Calculations on a 2D sheet of gallium(II) sulfide (GaS) (-0.5% uniaxial strain in its plane, at right angles to a shortest lattice vector) with PET-MAD-S 1.6 (machine-learned potential) yield an energy relative to the unstrained structure of 0.154 meV atom⁻¹ and a uniaxial stress (tension positive) of -0.434 N/m.

With AM05, we obtain for lead zirconate (PbZrO3) [P4mm] a calculated min. direct gap of 2.633 eV.

With PBE, we obtain for MgZrTa2O8 [Cm] (+2% biaxial strain in the (001) plane) an atomic volume of 13.4 Å3/atom.

Calculations on Sr2ZrNbO6 [P4/mmm] with LAK yield a DOS within ~0.2 eV of EF of 0.236 states/eV per atom.

Calculations on ZrPtS4 [P2/m] (+1.5% biaxial strain in the (100) plane) with r2SCAN+D3(BJ) yield a longest center-to-vertex distance in the S coordination polyhedron of 2.568 angstrom and a strain perpendicular to the (100) plane of -1.276 %.

With PBEsol, we obtain for ordered In0.75Ga0.25N [Cm] (-1.2% biaxial strain in the (100) plane) an energy relative to the unstrained structure of 3.793 meV atom⁻¹ and a ⟨σ∥⟩ (tension positive) of -3.423 GPa.

Experimentally, unstrained KLaTe2 (R-3m) has a volume of 38.36 Å³/atom (diffraction). With revPBE, we obtain for KLaTe2 [R-3m] (+1% uniaxial strain along [1-100]) an atomic volume of 41.3 Å3/atom.

Calculations on TaMoSn2S8 [Pmm2] (-0.5% biaxial strain in the (010) plane) with PBE+D3(BJ) yield an atomic volume of 20.4 Å3/atom.

With HSE06@PBE, we obtain for ordered Sn0.5Si0.5C [P6_3mc] a calculated Eg of 2.44 eV.

With PBE+D3(BJ), we obtain for palladium diarsenide (PdAs2) [I4/mmm] (+2.4% biaxial strain in the (001) plane) a strain perpendicular to the (001) plane of -2.741 %.

Calculations on PZT 50/50 (Pb2ZrTiO6) [P4/mmm] with LDA (remark: doubtful) yield an effective mass of electrons of 0.69 m_e.

With WC, we obtain for Mn3AuZn2 [Cmmm] (+1.6% uniaxial strain along [001]) a net spin moment of 1.60 μ_B/atom.

Calculations on PtOSe [P3m1] with rev-vdW-DF2 yield a calculated Eg of 0.00 eV.

Calculations on MgInAlO4 [Imma] with PBEsol yield a calculated Eg of 2.63 eV.

With PET-OMAD-S (machine-learned potential), we obtain for ordered In0.5Sc0.5N [Cm] (on the lattice of InGaN2) a B0 of 207 GPa.

Calculations on EuCuCd4 [P-62m] with PBE+U yield a lattice parameter a of 10.47 angstrom and a c-axis length of 4.424 angstrom.

Calculations on ordered W0.25Mo0.75S2 [P-6m2] (-0.5% biaxial strain in the (0001) plane) with optB88-vdW yield a calculated min. direct gap of 1.638 eV.

Calculations on LiV3Mn2O8 [C2/m] with r²SCAN yield a net spin moment of 1.00 μ_B/atom.

With PBEsol, we obtain for CuCd4P3 [P-6m2] (at 1 GPa) a lattice parameter a of 4.579 angstrom, a c-axis length of 8.546 angstrom, a D_calc of 6.486 g/cm^3, a nearest-neighbor distance averaged over all atoms of 2.590 angstrom and a mean bond length between the P site and its 8 nearest neighbours of 2.727 angstrom.

Calculations on cubic cesium tin chloride [Pm-3m] with PBE+SOC yield a B0 of 23 GPa.

Calculations on ScInSiGeO7 [P1] (+2.4% biaxial strain in the (001) plane) with revPBE (remark: doubtful) yield a directionally averaged hole effective mass (harmonic mean) of 2.304 m_e.

With r²SCAN, we obtain for ordered Sn0.125Si0.875 [Amm2] (on the lattice of GeSi7) a nearest-neighbor distance averaged over all atoms of 2.333 angstrom and a mean bond length between the Sn site and its 4 nearest neighbours of 2.473 angstrom.

Calculations on TiTaNbN3 [Pmm2] (+2% uniaxial strain along [001]) with PBEsol yield an atomic volume of 10.4 Å3/atom.

In experiments on unstrained VC (Fm-3m), the volume is 9.14 Å³/atom (diffraction). With LDA, we obtain for vanadium carbide (VC) [P-6m2] (-1% biaxial strain in the (0001) plane) an atomic volume of 8.7 Å3/atom.

With PBEsol, we obtain for Mn7PtPd6 [P4/mmm] a net spin moment of 2.19 μ_B/atom.

With revPBE, we obtain for SrCaVO4 [I4mm] a net spin moment of 0.12 μ_B/atom.

Experimentally, NiRh2Sn (Fm-3m) has a saturation moment per atom of 0.15 μB (L2_1 Heusler, 4.2 K, in 66 kOe field). With rSCAN, we obtain for full-Heusler NiRh2Sn a net spin moment of 0.31 μ_B/atom.

Calculations on ordered SnS1.5Te0.5 [P3m1] with PBE+D3(BJ) yield a DOS within ~0.2 eV of EF of 0.391 states/eV per atom.

With PBE, we obtain for ordered Hf0.75Zr0.25O2 [Amm2] (+1.5% biaxial strain in the (001) plane, other dimensions held) a ⟨σ∥⟩ (tension positive) of 8.191 GPa.

Calculations on CsLaS2 [R-3m] with r²SCAN yield a calculated min. direct gap of 3.022 eV.

Calculations on Li2TiTa [Pmm2] with PBEsol yield a D_calc of 6.027 g/cm^3, a nearest-neighbor distance averaged over all atoms of 2.695 angstrom, a lattice parameter a of 2.712 angstrom, a length of lattice vector b of 5.232 angstrom, a c-axis length of 4.712 angstrom and a mean bond length between the Ti site and its 12 nearest neighbours of 2.887 angstrom.

Calculations on PdNi2 [Immm] (+2% biaxial strain in the (010) plane) with PBEsol yield a net spin moment of 0.55 μ_B/atom.